Compound & Symmetry & System & expt. & Functional & Remark & Result \\
\hline
UPtAl & P-62m, No. 189 & - & ordered moment = 1.18 μB (for U, 2 K, polarised neutron diffraction in 9.6 T) & r2SCAN meta-GGA & - & density of states within about 0.4 eV of the Fermi level 1.047 states/eV per atom; spin polarisation near the Fermi level 54.95 %; largest spin moment on one atom 2.231 μB \\
TaS$_2$ (tantalum(IV) sulfide) & R-3m, No. 166 & Sc$_{\mathrm{Ta}}$ defect, 1 out of 8 & - & r²SCAN-L & - & density of states within about 0.4 eV of the Fermi level 0.420 states/eV per atom \\
Ba2NdCu2NbO8 & P4/mmm & - & Ba2NdCu2NbO8 (phase not stated): ordered moment = 0.74 μB (powder, for Nd, along c, saturation moment, neutron diffraction) & BEEF-vdW & - & density of states within about 0.4 eV of the Fermi level 0.418 states/eV per atom; spin polarisation near the Fermi level 67.56 %; largest spin moment on one atom 2.761 μB \\
Ca$_2$PtGe$_2$ & C2/m, No. 12 & Pt$_{\mathrm{Ge}}^{0}$ defect (9-fold site), 30-site supercell & - & r²SCAN+SOC & - & density of states within about 0.4 eV of the Fermi level 0.401 states/eV per atom \\
ScPt5Pd2 & I4/mmm & - & - & HSE06 hybrid DFT & - & density of states within about 0.4 eV of the Fermi level 0.671 states/eV per atom \\
CeCr$_4$Mn$_3$O$_{12}$ & Im-3, No. 204 & V$_{\mathrm{Cr}}^{0}$ defect, 40-site supercell & - & MS0 & not the ground state & density of states within about 0.4 eV of the Fermi level 0.275 states/eV per atom; spin polarisation near the Fermi level 99.56 %; net spin moment of the cell 44 μB; largest spin moment on one atom 3.767 μB \\
Sr2Zn7Al & P-4m2 & neutral Zn vacancy (site 4 of 5), 30-atom cell & - & GGA-PBEsol & doubtful: it relaxed to a cell whose proportions differ from the given one's by over 8% & density of states within about 0.4 eV of the Fermi level 0.492 states/eV per atom \\
Au$_4$In$_2$Sb & P2$_1$/m, No. 11 & - & - & rev-vdW-DF2 & - & density of states within about 0.4 eV of the Fermi level 0.400 states/eV per atom \\